Computed values

[DFT-PBEsol] Ti2Cu3Ni (Cmmm), on the lattice of Ti2Cu3Al: average nearest-neighbor distance = 2.514 Å, mean distance between the nickel site and the 8 closest atoms = 2.508 Å
[DFT-PBEsol] BeHg2PbTe4 (R3m, rhombohedral): E_f = -0.10 eV per atom
[DFT-r2SCAN] BiAgBaS3 (P2_1/m, monoclinic): theoretical minimum direct energy gap = 1.427 eV
[HLE17] LaIrZn (P-62m): density of electronic states g(E) within roughly 0.2 eV on either side of the Fermi level = 0.567 states/eV per atom
[rMGGAC] Fe2VCSn (P4/mmm) (remark: not the ground state): density of electronic states g(E) within roughly 0.2 eV on either side of the Fermi level = 0.640 states/eV per atom, spin polarization around the Fermi energy = -70.72 %, largest local spin magnetic moment μ_spin = 2.368 μ_B
[DFT (LDA)] RuTi3 (Fm-3m, cubic): density of electronic states g(E) within roughly 0.2 eV on either side of the Fermi level = 1.697 states/eV per atom, average Fermi velocity = 3.245 10⁵ m/s, largest local spin magnetic moment μ_spin = 0.000 μ_B
[DFT-PBEsol] Sr2Ca2AsBiO (I4mm, tetragonal), (110) plane strained biaxially by -3%: strong optical absorption onset E_onset at 10 μm⁻¹ = 1.915 eV, reflectance (589 nm) = 35.98 %, n(589 nm) = 3.825, n(193 nm) = 1.231, extinction coefficient at 193 nm = 1.823
[r2SCAN+D3(BJ)] NbZr2HfTe8 (P2/m, monoclinic): bulk modulus = 28 GPa
[DFT-PBEsol] AuNi6Ir (P4/mmm, tetragonal), constrained to the IrNi6Cu lattice: magnetic moment per atom = 0.17 μ_B/atom
[r2SCAN0] CdAg2SiSe3Te (Cm, monoclinic), at a pressure of 0.5 GPa: theoretical minimum direct energy gap = 2.106 eV
[HISS] delafossite CuInO2 (R-3m), +3% shear strain between [1-100] and [11-20] (remark: doubtful): reciprocal of the direction-averaged inverse hole effective mass = 2.095 m_0
[DFT-PBEsol] ordered Ba1.5Sr0.5NiAsO6 (P-4m2, tetragonal): volume per atom = 11.8 Å^3/atom
[r2SCAN+D3(BJ)] C32H34N2O2Se2 (P-1, triclinic): E_f = -0.13 eV per atom
[GLLB-SC] PbMgS2 (P3m1): effective mass of electrons = 0.59 m_0
[DFT-r2SCAN] rhodochrosite (manganese(II) carbonate), [0001] axis strained uniaxially by +2%: volume per atom = 10.3 Å^3/atom; vs experiment: unstrained MnCO3 (R-3c): volume = 10.29 Å³/atom (295 K, diffraction)
[DFT-PBEsol] BiTaO4 (P2/c) (remark: doubtful): effective mass of electrons = 1.43 m_0
[DFT-r2SCAN] LaCr2AlO6 (R3) (remark: not the ground state): volume per atom = 10.8 Å^3/atom
[DFT-HSE06] TlHBr2 (I4/mcm), +4.5% shear strain between [110] and [001]: effective mass of electrons = 0.32 m_0
[DFT-r2SCAN] Cd6S2SeTe3 (C2/m, monoclinic): density of electronic states g(E) within roughly 0.4 eV on either side of the Fermi level = 0.225 states/eV per atom
[SevenNet-0 (machine-learned potential)] Pb2FeZrO6 (Fm-3m, cubic): min. optical phonon freq. at Γ (imag. as negative) = -131.7 1/cm
[DFT-r2SCAN] ordered Sc3Al0.5Ga0.5O (Fmmm, orthorhombic), [010] axis strained uniaxially by -1%: unit cell dimension a = 6.587 Å, b = 8.385 Å, length of lattice vector c = 12.23 Å, density = 3.918 g/cm3, average nearest-neighbor distance = 2.351 Å, shortest Ga–neighbor distance in the first coordination shell = 3.043 Å
[MACE-MPA-0 (machine-learned potential)] CrV4 (R-3m, rhombohedral), [0001] axis strained uniaxially by -2%: volume per atom = 12.9 Å^3/atom
[DFT-r2SCAN] AlAgPtCu (F-43m, cubic): density of electronic states g(E) within roughly 0.2 eV on either side of the Fermi level = 0.306 states/eV per atom, average Fermi velocity = 11.21 10⁵ m/s
[DFT-r2SCAN] Cu4MgCaSr2P4 (C2/m, monoclinic): volume per atom = 18.7 Å^3/atom